Calculations on In4PAs2Sb (Amm2) (+0.8% uniaxial strain along [010]) with GFN1-xTB (tight binding) yield an energy relative to the unstrained cell of 0.171 meV/atom and a uniaxial stress, positive in tension of 0.243 GPa.
Calculations on Hg2GeSe4 (Fmm2, no. 42) with LDA yield a density of 7.035 g/cm³ and a mean distance to the nearest neighbour of 2.446 Å. When Hg2GeSe4 (tetragonal, low-temperature modification, I-4) is measured, the density is 7.179 g/cm³ (calculated from X-ray cell).
With PBE, we obtain for orthorhombic tridymite (SiO2) (C222_1, no. 20) (under uniaxial strain of +0.8% in the [100] direction) (remark: without LO-TO splitting) a highest zone-center phonon of 1215 cm-1. Measurements on unstrained SiO2 (rutile (stishovite), P42/mnm) find a highest zone-centre phonon of 967 cm⁻¹ (Raman scattering).
With r²SCAN, we obtain for Ga3AlP3As (Cm, no. 8) ((001)-plane biaxial strain: +1%) a calculated band gap of 1.7 eV.
Calculations on WMoO6 (Cmm2) (started as Cmm2 (form 1)) with PBE (remark: doubtful) yield an electron effective mass of 0.40 m_e.
With PBE, we obtain for MnFePt2Ni4 (C2/m, no. 12) a magnetic moment of 1.2 μB/atom.
With r²SCAN, we obtain for Ga3SbN4 (Cm, no. 8) (keeping the Ga3AlN4 lattice) a hole mass (harmonic mean over directions) of 0.982 m_e.
With PBE, we obtain for HfSiO4 (P-4m2, no. 115) a density of 7.152 g/cm³, a mean distance to the nearest neighbour of 1.880 Å, a lattice constant a of 3.330 Å, a lattice constant c of 5.665 Å and a mean distance from the Si site to its 4 nearest neighbours of 1.814 Å. In experiments on HfSiO4 (hafnon (zircon type), I41/amd), the density is 6.97 g/cm³.
Calculations on SnCSi6 (R3m, no. 160) with PET-OMat-S (machine-learned potential) yield a lowest optical phonon at the zone centre (negative if imaginary) of 104.5 cm⁻¹.
With HSE06, we obtain for VMoO5 (P4/n, no. 85) a largest spin moment on one atom of 0.998 μB. Experimentally, it has an ordered moment of 0.41 μB (for V, 2 K, neutron powder diffraction).
With LDA, we obtain for SnO (Pmn2_1, no. 31) ((010)-plane biaxial strain: +2.4%) a calculated smallest direct gap of 2.183 eV. As measured, unstrained SnO (P4/nmm) has a smallest direct gap of 2.27 eV.
With PBE+D3(BJ), we obtain for BiVS4 (P2/m) (+1% biaxial strain in the (100) plane) (remark: doubtful) a largest spin moment on one atom of 0.266 μB.
Calculations on GaSc3O6 (R-3) with r²SCAN (remark: without LO-TO splitting) yield a highest zone-center phonon of 662 cm-1.
With PBE0@PBE, we obtain for HfPtS4 (P2/m, no. 10) ((100)-plane biaxial strain: -2.4%) a calculated band gap of 1.8 eV.
With r2SCAN+D3(BJ)-ATM, we obtain for ZnCl2 (R-3m) a calculated band gap of 5.0 eV.
With MACE-MPA-0 (machine-learned potential), we obtain for Mg6S5Te (P3m1, no. 156) a lowest optical phonon at the zone centre (negative if imaginary) of 30.95 cm⁻¹.
With RPBE, we obtain for CsCNO (Pnma, no. 62) a calculated smallest direct gap of 4.822 eV.
With LDA, we obtain for SnZnO2 (P4mm, no. 99) (remark: doubtful) an electron effective mass of 0.34 m_e.
With CHGNet 0.3.0 (machine-learned potential), we obtain for ZrTi3N4 (Cmmm) a volume of 10 Å³/atom.
With rev-vdW-DF2, we obtain for CdPbO2 (P4mm) (remark: doubtful) an electron effective mass of 0.70 m_e.
With PET-OMAD-S+D3(BJ) (machine-learned potential), we obtain for WMoS2Se2 (Pm, no. 6) a shear modulus (Hill average) of 49.99 GPa, a Young's modulus (Hill average) of 123.2 GPa and a Poisson's ratio (Hill average) of 0.233.
With PBE, we obtain for InGaNSb (Pmm2, no. 25) a volume of 22 Å³/atom.
Calculations on SnGe3Se8 (P-4, no. 81) with PET-MAD-S 1.6 (machine-learned potential) yield a lowest optical phonon at the zone centre (negative if imaginary) of 41.91 cm⁻¹.
Calculations on NaBiSeTe (R3m, no. 160) with HSE06@PBE yield a calculated band gap of 1.7 eV.